First-principles data

We ran r²SCAN on Ba3SrTi2O8 in Amm2 (at the lattice parameters of Ba3SrZr2O8) (remark: doubtful) and found that its mean electron mass is 0.80 electron masses.
We ran PET-OMat-S (machine-learned potential) on BiAs (bismuth arsenide) in R3m and found that its volume is 28.9 Å³ per atom.
We ran r²SCAN on Ba4CaZr5O15 in Cmmm and found that its volume is 14.7 Å³ per atom.
When Ga2AlP3 in Cc is calculated with DFT-LDA (remark: doubtful: it includes the strain energy of another functional's geometry), the energy of formation is -0.49 eV per atom.
When SbB3O6 in C2 is calculated with GGA-PBEsol (remark: doubtful), the hole mass (harmonic mean over directions) is 2.459 m_e.
When In3GaS6 in R3 is calculated with MS2, the hole mass (harmonic mean over directions) is 0.708 m_e.
We ran GGA-PBE on a 2D slab of GaTe (gallium(II) telluride) and found that its energy of formation is -0.37 eV per atom.
When Sc2AgTiN4 in P-6m2 (biaxially strained by -1.5% in the (0001) plane, cell otherwise fixed) is calculated with GGA-PBE, the density of states within about 0.2 eV of the Fermi level is 0.166 states/eV per atom, the energy relative to the unstrained cell is 7.605 meV/atom and the mean in-plane stress, positive in tension is -6.213 GPa.
We ran PET-OMat-S (machine-learned potential) on Y3Sc2Al3N8 in Cm and found that its lowest optical phonon at the zone centre (negative if imaginary) is -46.23 cm⁻¹.
When La2NiScO6 in P4/mmm is calculated with GGA-PBEsol, the computed band gap is 0.00 eV.
We ran PBE0 on Al5P2As3 in Imm2 (at the lattice parameters of Ga5P2As3) and found that its computed band gap is 2.67 eV.
We ran GGA-PBEsol on Zr3SnO8 in I-42m and found that its volume is 11.3 Å³ per atom.
We ran r²SCAN on Sr3NCl3 in Pm-3m and found that its mean electron mass is 0.45 electron masses.
When WMoS4 in R3m ((0001) in-plane biaxial strain of +1.5%) is calculated with PBE+D3(BJ), the computed band gap is 0.60 eV. Measurements on Mo0.5W0.5S2 (R3m) find an optical gap of 1.87 eV (nanostructure, 1 layer, 295 K, reflectance contrast).
We ran GGA-PBEsol on CrNiTe2 in R3m (remark: doubtful: it includes the strain energy of another functional's geometry) and found that its energy of formation is 0.19 eV per atom.
When AlBN2 in P-3m1 is calculated with DFT-LDA (remark: doubtful: it includes the strain energy of another functional's geometry), the energy of formation is -0.84 eV per atom.
When Li2MnV2O7 in Cmcm is calculated with r²SCAN, the net moment is 0.00 μB per atom.
When CuZn3O4 in P3m1 is calculated with MACE-MPA-0 (machine-learned potential), the shear modulus (Hill average) is 31.04 GPa, the Young's modulus (Hill average) is 86.18 GPa, the elastic constant C11 is 178.2 GPa, the elastic constant C12 is 116.6 GPa, the elastic constant C13 is 95.66 GPa and the elastic constant C33 is 183.5 GPa.
When Ga3PAsSb in Cm is calculated with PET-OMat-S+D3(BJ) (machine-learned potential), the volume is 23.8 Å³ per atom.
When ScAl2N3 in Cm ([100] axis strained by +2.4%, remaining dimensions unchanged) is calculated with GGA-PBE, the computed band gap is 3.39 eV.
When Cd4HgTe5 in I-4 is calculated with MACE-MPA-0 (machine-learned potential), the energy of formation is -0.43 eV per atom.
When YCr2Ni3 in P6/mmm is calculated with GGA-PBE, the volume is 14.7 Å³ per atom.
We ran PET-MAD-S 1.6 (machine-learned potential) on GeSn4SeTe4 in I4mm and found that its lowest optical phonon at the zone centre (negative if imaginary) is -91.83 cm⁻¹.
We ran PW91 on Ni2ZrTiO6 in R3 and found that its net moment is 0.40 μB per atom.
When GeSi3O8 in Cmmm ((001) in-plane biaxial strain of +0.8%) is calculated with GLLB-SC, the mean electron mass is 0.47 electron masses.
When TaSi in I41md is calculated with GGA-PBE, the bulk modulus is 169 GPa.
When wurtzite SiGe in P63mc (+1.2% uniaxial strain along [11-20]) is calculated with PET-OMAD-S (machine-learned potential), the lowest optical phonon at the zone centre (negative if imaginary) is 68.49 cm⁻¹.
We ran r²SCAN on Hf2N2O in C2/c ((001) in-plane biaxial strain of -3%) and found that its mean in-plane stress, positive in tension is -16.25 GPa.
We ran HSE on Hf2ZrGeO8 in P2/m and found that its computed band gap is 4.33 eV.
When GaAl2N2As in P21 is calculated with PET-OMat-S (machine-learned potential), the volume is 14.2 Å³ per atom.
We ran PET-MAD-S 1.6 (machine-learned potential) on rhombohedral BiAlO3 (P = 2.5 GPa) and found that its volume is 10.9 Å³ per atom.
When Cd3ZnSe4 in Pm is calculated with r²SCAN, the volume is 27.3 Å³ per atom.